Calculated properties

Within DFT (r2SCAN), rs-AlN with 4.17 cation% Be and 4.17 cation% Hf (stress-free, one quasi-random Al44Be2Hf2N48 cell) (remark: not checked against measurements) is found to have an a lattice parameter of 4.069 Å.

ZrO$_{2}$:(Sc,F) in the polar Pca2₁ phase, 3.12% cation-site Sc and 1.56% anion-site F (stress-free, one quasi-random Zr31ScO63F cell) was studied in DFT (r2SCAN) (remark: not checked against measurements), where its a lattice parameter equals 5.284 Å, its unit-cell parameter b equals 5.070 Å and its lattice parameter c equals 5.099 Å.

SrSnO$_{3}$ with the perovskite structure ((001) film at +3% biaxial strain, space group Pnma, pseudocubic axes a ≤ b) was studied in DFT-PBEsol (remark: not checked against measurements), where its unit cell parameter a equals 4.166 Å, its b lattice parameter equals 4.166 Å, its c equals 3.959 Å, its V$_{f}$.u. equals 68.69 Å^3 and its average bond angle at anions shared by neighboring octahedra equals 155.8 deg.

Within DFT (r2SCAN), the lutetium telluride Lu$_{7}$Te (Cmcm, #63) (axes a < b < c) (remark: a lower, magnetic state may exist) is found to have a unit-cell parameter a of 3.741 Å, a b-axis lattice constant of 12.200 Å and a c of 19.727 Å. As measured, Lu7Te (Cmcm) has a = 3.742, b = 12.278, c = 19.77 Å (diffraction, on the paper's own axes).

B-substituted wurtzite Al$_{0.67}$Sc$_{0.33}$N (8.33% cation-site substitution) ((0001) film at 0% biaxial strain, one quasi-random Al28Sc16B4N48 cell) was studied in r²SCAN+rVV10 (remark: not checked against measurements), where its a lattice parameter equals 3.245 Å and its lattice parameter c equals 4.920 Å.

wurtzite AlN with 8.33% Mg and 4.17% Ta on the cation sublattice (stress-free, one quasi-random Al42Mg4Ta2N48 cell) was studied in hybrid DFT (HSE06) (remark: not checked against measurements), where its a lattice parameter equals 3.143 Å and its lattice parameter c equals 4.995 Å.

Within DFT (LDA), B3-type ZnO with cation-site occupancies of 25% Na and 25% Ga (stress-free, one quasi-random Zn24Na12Ga12O48 cell) (remark: not checked against measurements) is found to have an a lattice parameter of 4.575 Å.

Within DFT-PBEsol, CsCl-type ZnRh is found to have a unit-cell parameter a of 2.9734 Å. Measurements on it find a = 3.009 Å (X-ray diffraction).

Within r²SCAN+rVV10, oxygen-deficient Al-doped rutile TiO$_{2}$ (2 Ti-site Al and 1 O vacancy in 8 f.u.) (lowest arrangement found, (110) film clamped to the lattice of IrO2, space group Cm, the ideal rutile cell's axes a ≤ b) (remark: not checked against measurements) is found to have a unit cell parameter a of 4.449 Å, a b lattice parameter of 4.449 Å, a c of 3.161 Å, a V$_{f}$.u. of 31.28 Å^3 and a maximum lattice angle deviation from 90° of 1.1 deg.

Within DFT (LDA), wurtzite Al0.75Sc0.25N with Zn on 18.8% of the cation sites and compensating vacancies on 6.25% of the N sites (stress-free, one quasi-random Al27Sc12Zn9N45 cell) (remark: not checked against measurements) is found to have an a lattice parameter of 3.249 Å and a lattice parameter c of 4.993 Å.

zinc blende ZnO with Be on 4.17% of the cation sites (stress-free, one quasi-random Zn46Be2O48 cell) was studied in DFT (r2SCAN) (remark: not checked against measurements), where its a lattice parameter equals 4.519 Å.

Within DFT (LDA), CaTiO$_{3}$ with the perovskite structure (stress-free, space group Pnma, pseudocubic axes a ≤ b ≤ c) (remark: this method missed its lab check) is found to have a unit cell parameter a of 3.757 Å, a b lattice parameter of 3.772 Å, a c of 3.772 Å and a V$_{f}$.u. of 53.45 Å^3.